Computed values

| crystal | space group | case | measured | theory | remark | result |
|---|---|---|---|---|---|---|
| WNiP2 | P63/mmc | - | - | r²SCAN | - | formation energy per atom -0.5 eV atom⁻¹ |
| Li₄Sr₃Ge₂N₆ | C2/m, #12 | - | - | r²SCAN | without LO-TO splitting | highest Γ-point phonon frequency 750 cm^-1 |
| Cd₂SbI | Pna2₁, #33 | - | - | r²SCAN | - | optical dielectric constant calculated with r2SCAN 7.22 |
| Li₂MgBi | F4̄3m, #216 | - | - | r²SCAN | - | formation energy per atom -0.3 eV atom⁻¹ |
| MgHfIr2 | Fm-3m | - | - | r²SCAN | - | net magnetization 0.0 μ_B/atom |
| HoAlSiO | P4/nmm, #129 | temperature: 300 | - | scattering in proportion to the density of states in PBEsol with spin-orbit coupling | - | Seebeck coefficient S at 300 K and zero doping for a scattering rate proportional to the density of states -50 μV K⁻¹ |
| WAl₄ | Im3̄m, #229 | - | - | r²SCAN | - | calculated lowest direct bandgap 0.42 eV |
| antimony selenobromide | F4̄3m, #216 | - | - | r²SCAN+rVV10, averaged at 300 K | - | mean hole effective mass mh* 3.256 m_e |
| anti-Ruddlesden–Popper Ba₄As₂O | - | - | - | r²SCAN | - | largest principal effective mass of holes 2.09 m_e; VB1–VB2 splitting at the VBM 0.00 eV; minimum energy separation to the next conduction band for states near the CBM 0.50 eV; closest approach in energy of the top valence band to the next lower band around the VBM 0.00 eV; energy of the lowest opposite-spin conduction state above the conduction band minimum 0.00 eV; magnitude of the exchange splitting of the valence band edge 0.00 eV |
| Hg2SiO4 | Fddd | - | - | r²SCAN+rVV10 | - | largest principal effective mass of holes 5.98 m_e; VB1–VB2 splitting at the VBM 0.61 eV; minimum energy separation to the next conduction band for states near the CBM 2.56 eV; closest approach in energy of the top valence band to the next lower band around the VBM 0.30 eV; energy of the lowest opposite-spin conduction state above the conduction band minimum 0.00 eV; magnitude of the exchange splitting of the valence band edge 0.00 eV |
| PtGaAl | P4/nmm, #129 | - | - | r²SCAN | - | cell volume per atom 17 Å³ per atom |
| RbKPdC₂ | P3m1, #156 | - | - | r²SCAN | - | crystallographic density Dx 3.36 g/cm³; signed distance to the hull of all other phases (positive above) 6 meV per atom; cohesive energy Ec 4.23 eV atom⁻¹ |
| LaB2 | P6/mmm | - | - | r²SCAN | - | cell volume per atom 14 Å³ per atom |
| LiCu₂Si | Fm3̄m, #225 | - | - | r²SCAN | - | crystallographic density Dx 5.81 g/cm³; cohesive energy Ec 3.72 eV atom⁻¹; total DOS at the Fermi energy 0.22 per eV per atom |
| YPt2B | P6222 | - | - | r²SCAN | - | cell volume per atom 16 Å³ per atom |
| LuYS3 | Cmcm | - | - | r²SCAN | - | formation energy per atom -2.4 eV atom⁻¹ |
| AgZnPS₄ | I4̄, #82 | - | AgZnPS4 (Pna21): volume 20.59 Å³/atom (diffraction) | GGA-PBE | - | cell volume per atom 23 Å³ per atom |
| wurtzite Ge₀.₅Si₀.₅ | P6₃mc, #186 | - | - | r²SCAN+rVV10 | - | formation energy per atom 0.0 eV atom⁻¹ |
| Pt₂InSb | P3̄m1, #164 | - | - | r²SCAN | - | electrical resistivity at 300 K 15 μΩ-cm |
| KBN | P6̄, #174 | - | - | r²SCAN | - | cell volume per atom 30 Å³ per atom |
| Li₄(CN₂)F₂ | R3̄m, #166 | - | - | HSE | - | formation energy per atom -1.7 eV atom⁻¹ |
| YPdCu₄ | F4̄3m, #216 | - | - | r²SCAN | - | crystallographic density Dx 8.65 g/cm³; signed distance to the hull of all other phases (positive above) -18 meV per atom; cohesive energy Ec 4.32 eV atom⁻¹; total DOS at the Fermi energy 0.65 per eV per atom |
| InCrO3 | R3c | - | - | HSE | - | HSE06 band gap 3.46 eV |
| Ca₃CdBr₈ | R3̄m, #166 | - | - | r²SCAN+rVV10 | - | formation energy per atom -2.0 eV atom⁻¹ |